Experimentally, Mg3P2 (Ia-3) has a band gap of 1.6 eV (approximate value). r2SCAN+D3(BJ) predicts that Mg3P2 (space group P-3m1) has a calculated E_gap of 1.60 eV.
HSE06@PBE predicts that Mo2SeTe3 (space group P3m1) has a calculated E_gap of 0.89 eV.
HSE06@PBE predicts that LaY2LuO6 (space group Pm) has a calculated E_gap of 5.85 eV.
GW (G0W0@PBE) predicts that W2S3Te (space group P3m1) has a calculated E_gap of 0.98 eV.
In experiments on unstrained GaN (2H, P63mc), the band gap is 3.39 eV (300 K). GW (G0W0@PBE) predicts that wurtzite GaN (space group P63mc) (+2% uniaxial strain along [1-100], other dimensions held) has a calculated E_gap of 2.33 eV.
r2SCAN+rVV10 gives Pb2Hf2N3F3 (space group Pmmm) (at 4 GPa) a calculated E_gap of 0.00 eV.
PBE+U gives Ba3HfTi2O9 (space group P4/mmm) (+2.25% shear strain between [100] and [001]) a calculated E_gap of 1.97 eV.
GGA-PBE predicts that GaCdInO4 (space group R3m) (on the lattice of ScCdInO4) has a calculated E_gap of 0.38 eV.
SCAN gives Zr2WHfSi4 (space group Pm) a calculated E_gap of 0.00 eV.
GW (G0W0@PBEsol) predicts that wurtzite SnC (space group P63mc) has a calculated E_gap of 1.57 eV.
GGA-PBEsol predicts that SnGe6Pb (space group Pm) (+2% biaxial strain in the (100) plane) has a calculated E_gap of 0.00 eV.
GGA-PBEsol predicts that MgPbGe2N4 (space group Cm) (at 2 GPa) has a calculated E_gap of 1.21 eV.
GGA-PBEsol gives B2 PdAl (-0.5% biaxial strain in the (110) plane) a calculated E_gap of 0.00 eV.
Experimentally, MgGeN2 (Pna21) has a band gap of 4.28 eV (film, optical transmittance). HSE06@PBE gives wurtzite-derived MgGeN2 a calculated E_gap of 3.87 eV.
PBE0@PBE gives sinoite (Si2N2O) (+1% biaxial strain in the (001) plane) a calculated E_gap of 7.00 eV.
GGA-PBE predicts that Ca3PSb (space group Pmm2) (-0.75% biaxial strain in the (010) plane) has a calculated E_gap of 0.37 eV.